Calculations on a free-standing 2D crystal of W$_4$Te$_5$Se$_3$ with PBE yield a calculated band-gap energy of 0.0 eV.
Experiment gives bulk SnS2 (4-layer polytype, P63mc) a band gap of 2.22 eV (optical absorption). Calculations on a free-standing 2D crystal of 4H-SnS$_2$ (1L) with r2SCAN+D3(BJ) yield a calculated band-gap energy of 1.9 eV.